When a neutral germanium vacancy (site 4 of 7) in Ge7Si4C (Cm) (periodic cell with 36 atoms) is calculated with GGA-PBEsol, the density of states within about 0.4 eV of the Fermi level is 0.171 states/eV per atom. We ran HSE on indium-site silver (5-fold site) in Ba2Mg4In3Ga (C222) (sublattice concentration 1/9) and found that its substitution energy is 0.35 eV. When a (100) slab of ScPd7Ga2 (I4/mmm) (8.0-Å-thick slab) is calculated with GGA-PBEsol, the surface energy is 1.72 J/m². When a (110) slab of MoPd8 (I4/mmm) (11.6-Å-thick slab) is calculated with r²SCAN, the work function is 4.81 eV. We ran r²SCAN on iron-site cobalt (13-fold site) in diiron silicide (P-62m) (sublattice concentration 1/18) and found that its density of states within about 0.4 eV of the Fermi level is 0.485 states/eV per atom, its spin polarisation near the Fermi level is -63.68 %, its net spin moment of the cell is 37.44 μB and its largest spin moment on one atom is 2.593 μB. When a (110) slab of Ti3Ge (Cmcm) (10.0-Å-thick slab) is calculated with r2SCAN+SOC, the density of states within about 0.2 eV of the Fermi level is 0.946 states/eV per atom. We ran BEEF-vdW on Ni5Au4 (I4/mmm) and found that its net moment is 0.21 μB per atom. When the (001) surface of AlSiP3 (Pnma) (9.1 Å film) is calculated with r2SCAN+D3(BJ), the electron affinity is 4.89 eV. Experimentally, Ba2NiSi3 (P-62m) has a = 11.392, c = 3.938 Å (293 K). We ran r²SCAN on Ba2NiSi3 (P-62m) and found that its lattice constant a is 11.43 Å and its lattice constant c is 3.890 Å. We ran HSE on a (100) slab of TaCo4Al3 (I4/mmm) (8.2-Å-thick slab) and found that its net moment is 0.51 μB per atom. We ran GGA-PBEsol on a (100) slab of Y3PSb2 (I4/mmm) (10.5-Å-thick slab) (remark: doubtful) and found that its density of states within about 0.2 eV of the Fermi level is 0.311 states/eV per atom. When the (010) surface of MoCS (Cmc21) (20.2 Å film) is calculated with DFT-LDA (remark: doubtful: it includes the strain energy of another functional's geometry), the surface energy is 1.23 J/m². When Ta5Rh4Pt (P4/mmm) is calculated with GGA-PBEsol, the energy of formation is -0.52 eV per atom. As measured, undoped BaZnOS (Cmcm) has a band gap of 3.9 eV (powder, diffuse reflectance). We ran DD-r2SCANH on a neutral sulfur vacancy in barium zinc oxysulfide (Pca21) (periodic cell with 32 atoms) and found that its calculated widest gap near the Fermi level is 3.069 eV and its calculated gap between filled and empty levels is 3.069 eV. When Mo4Cr3 (I4/mmm) is calculated with r2SCAN+rVV10, the density of states within about 0.2 eV of the Fermi level is 0.618 states/eV per atom. When GdNiAl (P-62m) is calculated with HISS, the net moment is 2.46 μB per atom. When tantalum-site chromium in HfZrTaS6 (P3m1) (sublattice concentration 1/4) is calculated with HSE03, the largest spin moment on one atom is 2.999 μB. When a (010) slab of ScTeSe (Cmcm) (14.5-Å-thick slab) is calculated with r²SCAN, the mean distance to the nearest neighbour is 2.769 Å, the distance between the film's outermost nuclei is 13.60 Å and the shortest distance between two atoms is 2.654 Å. We ran GGA-PBEsol on a (110) film of ZrNi2Ga (about 8 Å thick) and found that its work function is 3.89 eV. We ran r2SCAN0 on Ga6PAs5 (Pmm2) and found that its calculated widest gap near the Fermi level is 2.337 eV and its calculated gap between filled and empty levels is 2.337 eV. Experimentally, Cu2ZnSiTe4 (I-42m) has a band gap of 1.47 eV (tetragonal). When stannite Cu2ZnSiTe4 is calculated with DD-r2SCANH, the calculated widest gap near the Fermi level is 0.970 eV and the calculated gap between filled and empty levels is 0.970 eV. When a (110) slab of Sc4ZrRh5 (P4/mmm) (6.8-Å-thick slab) is calculated with r²SCAN, the surface energy is 1.75 J/m². When Sc substituting for Mg (4-fold site) in Mg3BN3 (P4/mmm) (1 in 24) is calculated with r²SCAN, the substitution energy is -1.51 eV. We ran rMS-RPBEl on a neutral platinum vacancy (site 1 of 5) in WRhPt14 (P4/mmm) (32-atom supercell, elemental reference states) (remark: doubtful: it includes the strain energy of another functional's geometry) and found that its defect formation energy is 1.13 eV.